{"compound": "tetragonal Ga2ZnGeN4", "space_group": "#121", "method": "r2SCAN, for one domain at 0 K", "abs(d_33) [pC/N]": 0.0}
{"compound": "orthorhombic Pd3Sn2As (palladium tin arsenide)", "space_group": "#36", "method": "r2SCAN, with independent particles", "film extinction coefficient at 365 nm": 2.77, "thin-film refractive index (n) at λ = 365 nm": 2.00}
{"compound": "trigonal BaBi2O6 (barium bismuth oxide)", "space_group": "#162", "method": "r2SCAN meta-GGA", "lattice thermal conductivity along the a axis at 300 K from the Boltzmann transport equation with r2SCAN [W m-1 K-1]": 4.95, "BTE-calculated b-direction phonon thermal conductivity κ_ph at 300 K in r2SCAN [W m-1 K-1]": 4.95, "κ_L,c(300 K) from DFT (r2SCAN) + phonon BTE [W m-1 K-1]": 2.61, "phonon mean free path at 50% cumulative lattice thermal conductivity at 300 K (BTE, r2SCAN) [nm]": 22.1, "lattice contribution to the thermal conductivity at 300 K (directional average, single isotope per element, r2SCAN + BTE) [W m-1 K-1]": 4.18, "4ph scattering rate Γ_4ph normalised by the total rate for heat-carrying modes at 300 K (BTE with r2SCAN force constants) [%]": 6.5}
{"compound": "orthorhombic Sc4Sb3S", "space_group": "#65", "method": "Eliashberg theory (on r2SCAN's linear response, with PBEsol's spin-orbit correction)", "Sommerfeld coefficient γ (r2SCAN, SOC-corrected where applicable) [mJ/(mol K²)]": 7.05, "anisotropic Eliashberg T_c (r2SCAN, with any spin-orbit correction) [K]": 0.0, "electron-phonon coupling constant": 0.23, "r2SCAN-based isotropic Migdal–Eliashberg critical temperature corrected for spin-orbit interaction where applicable [K]": 0.0, "λ_ep⟨(ħω)²⟩ in r²SCAN, including any correction for spin–orbit coupling [meV²]": 106, "Allen-Dynes logarithmic average frequency ω_ln (r2SCAN, any SOC correction included) [meV]": 18.7}
{"compound": "Mn3CrSe6", "space_group": "R-3", "method": "r2SCAN meta-GGA", "phonon mean free path at 50% cumulative lattice thermal conductivity at 300 K (BTE, r2SCAN) [nm]": 18.2, "4ph scattering rate Γ_4ph normalised by the total rate for heat-carrying modes at 300 K (BTE with r2SCAN force constants) [%]": 6.1}
{"compound": "zircon-type TiSiO4", "system": "temperature: 300", "method": "Boltzmann equation in the hybrid HSE06", "average lattice thermal conductivity at 300 K from the Boltzmann transport equation (HSE06) [W m-1 K-1]": 7.90, "lowest principal lattice thermal conductivity (LTC) at 300 K from an HSE06 phonon BTE calculation [W m-1 K-1]": 6.95, "lattice thermal conductivity anisotropy ratio κ_max/κ_min at 300 K (BTE, HSE06)": 1.20, "mean frequency-normalised phonon linewidth at 300 K from HSE06 Boltzmann transport [%]": 2.36, "HSE06 BTE fraction of phonon thermal conductivity arising from intermode tunneling at 300 K [%]": 10.37}
{"compound": "cubic BiNiTe (bismuth nickel telluride)", "space_group": "#198", "method": "r2SCAN+rVV10", "V/N [A^3/atom]": 22.2}
{"compound": "orthorhombic CrWO4 (chromium tungsten oxide)", "space_group": "#65", "method": "r2SCAN meta-GGA", "V/N [A^3/atom]": 10.5}
{"compound": "orthorhombic TaCoSi (tantalum cobalt silicide)", "space_group": "#62", "method": "r2SCAN+rVV10", "density [g cm⁻³]": 11.45, "energy relative to the most stable decomposition products [meV atom⁻¹]": -118, "cohesive energy [eV/atom]": 6.74, "density of states at the Fermi energy [per eV per atom]": 0.22}
{"compound": "orthorhombic AlNb3O9 (aluminum niobium oxide)", "space_group": "#26", "method": "r2SCAN meta-GGA", "density [g cm⁻³]": 4.85, "energy relative to the most stable decomposition products [meV atom⁻¹]": 126, "cohesive energy [eV/atom]": 6.58}
{"compound": "tetragonal Ag9K3Sb4S12", "space_group": "#82", "method": "an optimally tuned hybrid with spin-orbit coupling", "calculated band gap [eV]": 2.91}
{"compound": "orthorhombic Ag2SiTe2Se", "space_group": "#36", "method": "r2SCAN+rVV10", "remark": "without LO-TO splitting", "maximum zone-center phonon frequency (no LO-TO splitting) [cm^-1]": 383}
{"compound": "monoclinic Fe3Pd4 intermetallic", "space_group": "#12", "method": "r2SCAN meta-GGA", "G-modulus [GPa]": 50, "Young's modulus E [GPa]": 137}
{"compound": "monoclinic NbAlO4", "method": "an optimally tuned hybrid with spin-orbit coupling", "calculated band gap [eV]": 6.08}
{"compound": "Sc2Cu17", "space_group": "R-3m", "method": "r2SCAN, at 300 K with vibrations", "mean atomic volume at T = 300 K (r²SCAN, lattice vibrations included) [A^3/atom]": 13.07}
{"compound": "trigonal PbBAsO5", "space_group": "#144", "system": "temperature: 300, mass of: Pb, mass: 75.0", "method": "Boltzmann equation in r2SCAN, with Pb's mass set to 75", "κ_l,avg (300 K, BTE, r2SCAN, mass of one element modified) [W m-1 K-1]": 1.27, "r2SCAN Boltzmann-transport lattice thermal conductivity κ_l along the best-conducting direction at 300 K after mass substitution on one element [W m-1 K-1]": 2.28, "lattice thermal conductivity along the least conductive direction at 300 K (BTE, r2SCAN, one element's atomic mass modified) [W m-1 K-1]": 0.77, "r2SCAN-BTE phonon thermal conductivity anisotropy factor (highest/lowest direction) at 300 K after changing the atomic mass of one element": 2.98, "mean phonon thermal conductivity of the isotopically pure crystal at 300 K from the Boltzmann transport equation in r2SCAN, with the mass of one element altered [W m-1 K-1]": 1.29, "mean fractional linewidth ⟨Γ/ω⟩ at T = 300 K from the phonon BTE (r2SCAN, one element assigned a different mass) [%]": 6.31}
{"compound": "monoclinic BaI2O6", "space_group": "#15", "method": "r2SCANh", "net spin moment [μB/atom]": 0.00}
{"compound": "orthorhombic Sc3As2S", "space_group": "#71", "method": "r2SCAN+rVV10", "V/N [A^3/atom]": 19.4}
{"compound": "Sr3Au4Sn4", "space_group": "Immm", "method": "r2SCAN meta-GGA", "formation enthalpy [eV/atom]": -0.66}
{"compound": "zinc blende HgTe", "method": "r2SCAN+rVV10", "K_0 [GPa]": 43, "observed": "bulk modulus = 42.3 GPa"}
{"compound": "orthorhombic GaVO4 (gallium vanadium oxide)", "space_group": "#63", "method": "HSE06 hybrid DFT", "300 K lattice thermal conductivity (LTC) along a from the Peierls–Boltzmann equation using HSE06 [W m-1 K-1]": 13.83, "lattice thermal conductivity along the b axis at 300 K from the Boltzmann transport equation with HSE06 [W m-1 K-1]": 10.52, "c-axis lattice thermal conductivity at 300 K from the Boltzmann transport equation with HSE06 [W m-1 K-1]": 9.06, "mean free path above which phonons carry half of the heat at 300 K (Boltzmann transport, HSE06) [nm]": 45.2, "average lattice thermal conductivity without isotope scattering at 300 K from the Boltzmann transport equation using HSE06 [W m-1 K-1]": 11.19, "four-phonon scattering rate normalized to the total rate for heat-carrying phonons at 300 K (BTE at the HSE06 level) [%]": 3.9}
{"compound": "tetragonal Y7In3N2 (yttrium indium nitride)", "space_group": "#139", "method": "r2SCAN meta-GGA", "K_0 [GPa]": 78}
{"compound": "orthorhombic TmMnGe (thulium manganese germanide)", "space_group": "#62", "method": "r2SCAN+DMFT at 600 K with a fixed double counting, paramagnetic, from the conductivity under 0.5 eV", "effective plasma frequency ω_p from the DMFT optical spectral weight below 0.5 eV [eV]": 2.95}
{"compound": "trigonal Sm2O2Se", "space_group": "#164", "method": "HSE06+D3", "V/N [A^3/atom]": 17.9, "observed": "volume = 18.36 Å³/atom (diffraction)"}